Compound	Symmetry	Case	Method	Cell volume per atom [Å^3/atom]	measured
cubic LaI3	Fm-3m, #225	-	r2SCAN	34.9	-
Ga3BAs4	P-43m	-	PBEsol	20.4	-
A15 Mo3Al	-	-	r2SCAN	15.1	-
NaI	Fm-3m	-	PBEsol	32.9	volume = 33.90 Å³/atom (diffraction)
rhombohedral InOF	R-3m, #166	-	PBEsol	11.8	InOF (Fddd): volume = 12.48 Å³/atom (diffraction)
BaGaSnH	P3m1	-	PBE	24.7	-
L21 ScPd2Ga	-	-	LDA	15.1	volume = 15.97 Å³/atom (diffraction)
wurtzite ZnS	-	+1.5% biaxial strain in the (0001) plane	LDA	19.1	unstrained ZnS (P63mc): volume = 19.81 Å³/atom (diffraction)
cubic Nb	Im-3m, #229	at 12 GPa	EAM (force field)	17.0	Nb (Im-3m) at ambient pressure: volume = 18.56 Å³/atom (diffraction)
hexagonal Pd2CuIn	P-6m2, #187	-	r²SCAN+D3(BJ)	15.6	-
NbTi2C3	P-3m1	-	SevenNet-0 (machine-learned potential)	10.6	-
tetragonal Cd2MgS3	I-4m2, #119	-	PBEsol+D3	23.4	-
tetragonal CdSnS2	P-4m2, #115	-	r2SCAN	29.5	-
wurtzite InN	P63mc	+4.5% biaxial strain in the (0001) plane	PBEsol	16.2	unstrained InN (P63mc): volume = 15.39 Å³/atom (diffraction)
wurtzite GaN	-	-0.8% biaxial strain in the (11-20) plane	PBEsol	11.3	unstrained GaN (P63mc): volume = 11.52 Å³/atom (diffraction)
tetragonal ZrTaNb2N4	P4mm, #99	-	PBE	11.1	-